Computed values

| crystal | symmetry | case | method | result | measured |
|---|---|---|---|---|---|
| Ta2O5 | Cmmm | - | DD-RSH-CAM | calculated largest gap near E_F 4.731 eV; calculated HOMO-LUMO energy gap ΔE_HL 4.731 eV | Ta2O5 (Amm2): band gap 4.0 eV (powder, diffuse reflectance) |
| tetragonal Ta2AuAl(110) surface | P4/mmm | 8.1 Å thick film | DFT-HSE06 | WF 4.0 eV | - |